Simulation summary

Na$_2$CuAs [Cmcm], -1% axial strain in the [001] direction
functional: r2SCAN meta-GGA
remark: without LO-TO splitting
highest optical phonon frequency at Γ: 297 cm-1

GaAl$_3$N$_3$P [Amm2]
functional: vdW-DF2
bulk modulus B$_0$: 128 GPa

Ag$_2$CaGeCl$_6$ [R3]
functional: HSE06 hybrid DFT
computed E$_{gap}$: 4.5 eV

LuNbO4 [P4/nbm]
functional: DFT (PBEsol)
volume: 12 A^3/atom

FeSeS [Pmn2$_1$]
functional: SOGGA
aggregate shear-wave velocity V$_S$: 4.306 km/s
θ$_D$^el: 584.1 K

Cs$_2$AgTaSe$_4$ [Fddd]
functional: DFT (PBEsol)
frequency of the lowest Γ-point optical mode (negative values denote imaginary frequencies): 14.33 cm-1
one-third of the trace of the high-frequency dielectric tensor: 4.579
static refractive index n(0) averaged over directions: 2.140

CaRu$_2$P$_2$ [I4/mmm], using the CaCo$_2$P$_2$ cell parameters
functional: DFT (PBEsol)
frequency of the lowest Γ-point optical mode (negative values denote imaginary frequencies): 163.5 cm-1

ordered Ge$_{0.25}$Si$_{0.75}$ [Cmcm]
functional: r2SCAN0
computed E$_{gap}$: 1.8 eV

InBi (indium bismuthide) [P4/nmm]
functional: HSE06 hybrid DFT
DOS near E$_F$ (about ±0.4 eV): 0.205 states/eV per atom

Zr$_3$Te$_2$Se [R32]
functional: SevenNet-0 (machine-learned potential)
bulk modulus B$_0$: 96 GPa

Al$_3$PAs$_2$ [Cmc2$_1$]
functional: DFT (PBEsol)
remark: doubtful
average electron effective mass: 0.31 m₀

Zr$_2$Pt$_2$GaBi [I$\bar{4}$2d]
functional: r2SCAN meta-GGA
frequency of the lowest Γ-point optical mode (negative values denote imaginary frequencies): 82.05 cm-1
orientation-averaged phonon thermal conductivity at 300 K: 8.656 W/(m K)
lattice thermal conductivity perpendicular to the c axis at 300 K: 8.868 W/(m K)
c-axis phonon thermal conductivity κ$_{ph}$ at T = 300 K: 8.234 W/(m K)
average κ$_L$ at 300 K (isotopically pure): 8.741 W/(m K)

HfPd$_5$Zn [P4/mmm], using the NbPd$_5$Zn cell parameters
functional: r2SCAN meta-GGA
DOS near E$_F$ (about ±0.2 eV): 0.423 states/eV per atom

CdIn$_4$P$_4$Se [R3m]
functional: MACE-MPA-0 (machine-learned potential)
remark: without LO-TO splitting
highest optical phonon frequency at Γ: 320 cm-1

Ti$_2$S [P6$_3$/mmc]
functional: DFT (PBEsol)
volume: 16 A^3/atom
measured: Ti2S (Pnnm): volume = 14.72 Å³/atom (diffraction)

Cu$_2$In$_3$ [P$\bar{3}$m1]
functional: DFT (PBEsol)
DOS near E$_F$ (about ±0.2 eV): 0.378 states/eV per atom
stiffness matrix element C11: 100.3 GPa
stiffness matrix element C12: 73.54 GPa
stiffness matrix element C13: 58.49 GPa
stiffness matrix element C33: 103.1 GPa
stiffness matrix element C44: 9.35 GPa

In2Ga2SbAs3 [R3m]
functional: PET-OMat-S (machine-learned potential)
volume: 28 A^3/atom

LaInSe$_2$ [Pmn2$_1$]
functional: DFT (PBEsol)
volume: 26 A^3/atom

PdPt$_2$Sb$_2$ [R$\bar{3}$m], uniaxial [1$\bar{1}$00] strain of +2%, laterally clamped
functional: DFT (PBEsol)
frequency of the lowest Γ-point optical mode (negative values denote imaginary frequencies): 67.19 cm-1

LiGaGeSeS$_3$ [P1]
functional: DFT (PBEsol)
frequency of the lowest Γ-point optical mode (negative values denote imaginary frequencies): 80.01 cm-1
one-third of the trace of the high-frequency dielectric tensor: 5.778
static refractive index n(0) averaged over directions: 2.404

SrY$_3$Zn$_2$ [P4/mmm], using the SrCa$_3$Zn$_2$ cell parameters
functional: WC
DOS near E$_F$ (about ±0.2 eV): 1.517 states/eV per atom

HfTiCu [P4/nmm]
functional: MACE-MPA-0 (machine-learned potential)
bulk modulus B$_0$: 114 GPa

Cs$_2$Ba$_2$BiSb [P$\bar{4}$m2]
functional: HSE06 hybrid DFT
remark: without LO-TO splitting
highest optical phonon frequency at Γ: 102 cm-1

Zr$_3$Ni [P4/mmm]
functional: MACE-MPA-0 (machine-learned potential)
volume: 20 A^3/atom